Computed values

According to MACE-MPA-0 (machine-learned potential), ordered Sn0.25Ge0.25Si0.5O2 [C2] has a volume of 16.8 Å³/atom. According to PBE+D3(BJ), InBN2 [R3] (at 10 GPa) has a volume of 11.2 Å³/atom. At the PBE level, Ti3NbSi2Ge2 [Pmmm] (at 7.5 GPa) shows a volume of 15.0 Å³/atom. According to MACE-MPA-0+D3(BJ) (machine-learned potential), Al3Ga3NP5 [Cm] (+1% uniaxial strain along [010]) has a volume of 18.6 Å³/atom. At the MACE-MPA-0 (machine-learned potential) level, ZnSiBi2 [R3m] shows a volume of 31.2 Å³/atom. At the MACE-MPA-0 (machine-learned potential) level, FeSi-type OsSi (+2% biaxial strain in the (111) plane) shows a volume of 14.0 Å³/atom. When unstrained OsSi (P213) is measured, the volume is 13.22 Å³/atom (diffraction). According to MACE-MPA-0 (machine-learned potential), ordered Sn0.25Si0.25Ge0.5 [Pmm2] has a volume of 25.2 Å³/atom. According to PET-OMat-S (machine-learned potential), SnPbSe2 [R-3m] has a volume of 28.9 Å³/atom. According to PET-OMat-S (machine-learned potential), ordered Ta0.6Nb0.4C [R-3m] has a volume of 11.3 Å³/atom. At the PBE level, CdCu2GeTe4 [I-4] (+0.75% biaxial strain in the (110) plane) shows a volume of 29.9 Å³/atom. According to PET-OMat-S (machine-learned potential), A15 AuTa3 (-0.75% biaxial strain in the (001) plane) has a volume of 17.8 Å³/atom. Experiment gives unstrained AuTa3 (Pm-3n) a volume of 17.78 Å³/atom (diffraction). According to PET-MAD-S 1.6 (machine-learned potential), GaY3Sb4 [P3m1] (at 8 GPa) has a volume of 30.9 Å³/atom. According to PBEsol, AlTiO3 [P63/mmc] has a volume of 10.2 Å³/atom. At the PBE+D3(BJ) level, NbSbBr [P3m1] (-1% biaxial strain in the (0001) plane) shows a volume of 22.7 Å³/atom. At the PBEsol level, AgNaB2H8 [P3m1] shows a volume of 11.1 Å³/atom. At the PBE level, Zr2N2O [Cc] shows a volume of 13.1 Å³/atom. At the PBE level, Ni2GeSi [Pmc21] (-1% uniaxial strain along [010]) shows a volume of 13.0 Å³/atom. At the PBE level, Ti3Pt3Ge2Si [I-4m2] shows a volume of 17.6 Å³/atom. At the PBE level, Sc2InBN4 [Cm] shows a volume of 14.4 Å³/atom. At the PBEsol level, PbAg2Ba [R-3m] (-1% uniaxial strain along [0001]) shows a volume of 28.6 Å³/atom. At the PBEsol level, V2LiO4 spinel shows a volume of 9.7 Å³/atom. Experimentally, it has a volume of 10.00 Å³/atom (295 K, diffraction). At the SevenNet-0 (machine-learned potential) level, KBe2BO3F2 [R32] (started as C2) shows a volume of 12.3 Å³/atom. When it is measured, the volume is 11.78 Å³/atom (diffraction). According to PBEsol, Sc3CoC4 [Immm] has a volume of 10.8 Å³/atom. In the lab, it shows a volume of 11.11 Å³/atom (293 K, diffraction). At the PBE+D4 level, Se [P3121] shows a volume of 24.3 Å³/atom. Experimentally, it has a volume of 26.10 Å³/atom (diffraction). At the SevenNet-0+D3(BJ) (machine-learned potential) level, InGaTe2 [R3m] shows a volume of 32.6 Å³/atom. According to r²SCAN, ordered Al0.75In0.25N [Cm] (-1.5% uniaxial strain along [010]) has a volume of 11.5 Å³/atom. At the PBEsol level, TiSnPb2O6 [Pmm2] shows a volume of 14.4 Å³/atom. According to PBEsol, Pt3Al [Pm-3m] has a volume of 14.5 Å³/atom. At the r²SCAN level, AlLaMgO4 [I4mm] shows a volume of 12.0 Å³/atom. According to MACE-MPA-0 (machine-learned potential), Co3Cu3Sn2 [Pmm2] (-2.25% uniaxial strain along [010]) has a volume of 13.4 Å³/atom. At the GFN1-xTB (tight binding) level, AlGa2PAs2 [I-4m2] (-0.75% uniaxial strain along [100]) shows a volume of 22.6 Å³/atom. At the PBE+U level, NiMnAgF6 [P42nm] shows a volume of 13.3 Å³/atom.